Computed values

| Compound | Symmetry | System | experiment | Theory | Remark | Theoretical bandgap [eV] |
|---|---|---|---|---|---|---|
| SrAsH | No. 11 | (010) plane strained biaxially by +0.8% | - | LAK | - | 1.12 |
| CdCuSb | No. 216 | - | - | HSE06 hybrid DFT | - | 0.00 |
| Ba2AuN | No. 166 | - | - | r2SCAN meta-GGA | - | 0.76 |
| Nb2O2IBr3 | P1 | - | - | HISS | - | 2.14 |
| rhombohedral lanthanum orthoferrite | - | (0001) plane strained biaxially by -1.2% | - | r2SCAN meta-GGA | - | 0.00 |
| PbGe2Si7 | No. 160 | - | - | HSE06 hybrid DFT | - | 0.00 |
| V2RhSi2 | P4/mbm | on the lattice of Ti2RhSi2 | - | HSE06 hybrid DFT | - | 0.00 |
| Ba2GeSiN4 | No. 82 | - | - | r2SCAN meta-GGA | - | 2.79 |
| zinc-blende MgSe | F-43m | - | band gap = 4.05 eV (zinc blende, 300 K) | PBEsol+D3 | - | 2.71 |
| CdHgZn2Te4 | No. 160 | - | - | DFT (PBEsol) | - | 0.22 |
| Cu4ZnAl | C2/m | +1.5% biaxial strain in the (100) plane | - | DFT-LDA | - | 0.00 |
| antimony tritelluride | No. 43 | - | Sb2Te3 (tetradymite, R-3m): band gap = 0.3 eV (298 K) | DFT-LDA | - | 0.27 |
| CsC2O2 | No. 12 | - | - | N12-SX | - | 4.28 |
| Al3BP3As | Pmm2 | -1.5% biaxial strain in the (001) plane | - | HSE06 hybrid DFT | - | 1.25 |
| TiPtS2Se2 | No. 164 | P = 3 GPa | - | HISS | doubtful | 0.33 |
| Cu3CdZn2O6 | No. 156 | - | - | DFT (PBEsol) | - | 0.00 |
| LaNbSe4 | No. 13 | - | - | M06-SX | - | 1.41 |
| H5NBr2 | No. 44 | P = 6 GPa | - | rVV10 | - | 4.37 |
| InGa3P3Sb | P3m1 | at 2 GPa | - | HSE06 hybrid DFT | - | 0.38 |
| ordered ZnS0.25Se0.75 | No. 8 | (001) plane strained biaxially by -0.5% | - | HSE06 hybrid DFT | - | 2.57 |
| ScBiAs2O8 | No. 30 | - | - | DFT (PBEsol) | - | 3.12 |
| CuAu-ordered Ga0.5Al0.5N | No. 115 | P = 12 GPa | - | DD-r2SCANH | - | 5.26 |
| ordered GaP0.25As0.75 | No. 160 | - | GaP0.25As0.75 (alloy, F-43m): band gap = 1.72 eV (film, photoluminescence) | DFT (PBEsol) | - | 0.67 |
| Ca3SbCl3 | No. 221 | - | - | GW (G0W0@HSE06) | - | 4.05 |
| Sb3AlN3P | P3m1 | - | - | AM05+SOC | - | 0.00 |
| ScIn3O6 | No. 31 | - | - | r2SCAN meta-GGA | - | 2.06 |
| ordered BaS0.8Se0.2 | No. 12 | - | - | HSE06 hybrid DFT | - | 3.00 |
| ilmenite nickel titanium oxide | - | -1.5% uniaxial strain parallel to [0001] | - | B3LYP | not the ground state; doubtful: the step to a band edge, which was taken from another method's bands, may not hold here | 4.16 |
| SrAg5 | No. 191 | (11-20) plane strained biaxially by +1.5% | - | LAK | - | 0.00 |
| CdO | Fm-3m | - | optical gap = 2.1 eV (mostly optical data, may exceed electronic gap) | r2SCAN+rVV10 | doubtful: the gap is so narrow that the bands may be crossed or inverted | 0.02 |
| CsYS2 | No. 166 | - | - | PBE0-1/3 | - | 4.39 |
| SrSi2-type barium silicide | - | (111) plane strained biaxially by +2% | unstrained BaSi2 (phase not stated): band gap = 1.3 eV (indirect, approximate) | WC | - | 0.00 |